r2SCAN meta-GGA run on cubic K3AlF6 finished: formation energy = -3.42 eV per atom [experiment: K3AlF6 (I41/a): formation enthalpy = -3358.1 kJ/mol]
r²SCAN+rVV10 run on HgMnF6 (space group R-3) finished: largest atomic moment = 2.43 μB, magnetisation = 0.34 T, lead of parallel spins over the best other order = 0.0 meV per magnetic atom
HSE06 hybrid DFT run on BaAlPbH (space group P3m1) finished: volume = 25.0 Å³ per atom
HSE06 hybrid DFT run on LiAlC (space group F-43m) finished: calculated least direct gap = 4.41 eV
r2SCAN meta-GGA run on CdFe2S4 (space group I-4) finished: net magnetic moment = 0.00 μB per atom
HSE06 hybrid DFT run on rock-salt LaP (space group Fm-3m) finished: calculated band gap = 0.12 eV
r2SCAN meta-GGA run on Ta2MnFe3 (space group P63/mmc) finished: density = 11.97 g/cm³, energy above competing phases = 26 meV/atom, cohesive energy = 5.60 eV/atom, states at Fermi level = 0.76 per eV per atom
r2SCAN meta-GGA run on Pr10Si6O20(CN2)N4 (space group P-1) finished: formation energy = -2.96 eV per atom
PBEsol, harmonic run on NaLuO2 (space group I41/amd) finished: lowest optical phonon at Γ (negative if imaginary) by PBEsol = 87 cm⁻¹, highest phonon at Γ without the LO shift by PBEsol = 433 cm⁻¹, lowest phonon among the waves that double the cell (negative if imaginary) by PBEsol = 71 cm⁻¹, most imaginary phonon (negative, or 0 if there is none) by PBEsol = 0 cm⁻¹, top of the phonon spectrum by PBEsol = 564 cm⁻¹, mean phonon frequency by PBEsol = 285 cm⁻¹
r2SCAN meta-GGA run on Y2Fe8Co9 (space group R-3m) finished: largest atomic moment = 2.99 μB, magnetisation = 1.70 T, size of the spin polarisation at Fermi level = 55 %, lead of parallel spins over the best other order = 138 meV per magnetic atom
HSE06 hybrid DFT run on CaMn2Sb2 (space group P-3m1) finished: calculated band gap = 0.99 eV
DD-r²SCANH with spin-orbit coupling run on NaWF7 (space group R3) finished: calculated band gap = 10.03 eV
PBEsol+DMFT at 600 K run on Ba2TiTaO6 (space group Fm-3m), double counting: following, kelvin: 600 finished: magnetic ions' share of the states at the poorer edge of the gap by DMFT, taken as 0 if there is no gap or a wide band sets it = 0.0 %
DFT (PBE) run on LuZrAs (space group P4/nmm) finished: volume = 21.5 Å³ per atom
HSE06 hybrid DFT run on RbAuSe2 (space group C2/m) finished: volume = 34.5 Å³ per atom
HSE06 hybrid DFT run on Ra2AcNbO6 (space group P21) finished: formation energy = -2.93 eV per atom
DFT (PBE) run on TiMoOBr7 (space group Fmm2) finished: density = 2.36 g/cm³, energy above competing phases = 46 meV/atom, cohesive energy = 3.49 eV/atom
DFT (PBE) run on RbSc(SeO3)2 (space group P63mc) finished: net magnetic moment = 0.00 μB per atom
HSE06 hybrid DFT run on MgSiN2 (space group R-3m) finished: calculated least direct gap = 6.72 eV [experiment: MgSiN2 (Pna21): smallest direct gap = 6.35 eV (film, optical transmittance)]
r2SCAN meta-GGA run on GdC4 (space group P21/c) finished: formation energy = -0.16 eV per atom
HSE06 hybrid DFT run on antifluorite K2PtCl6 (space group Fm-3m) finished: calculated band gap = 3.06 eV
r2SCAN meta-GGA run on MgCrN2 (space group Pna21) finished: calculated band gap = 0.00 eV
r²SCAN+rVV10 run on KCuBr3 (space group P21/c) finished: density = 4.18 g/cm³, energy above competing phases = -6 meV/atom, cohesive energy = 2.95 eV/atom
DFT (PBE) run on Fe3Cr2O7F7 (space group P-1) finished: largest atomic moment = 3.73 μB, magnetisation = 0.00 T, lead of parallel spins over the best other order = -232 meV per magnetic atom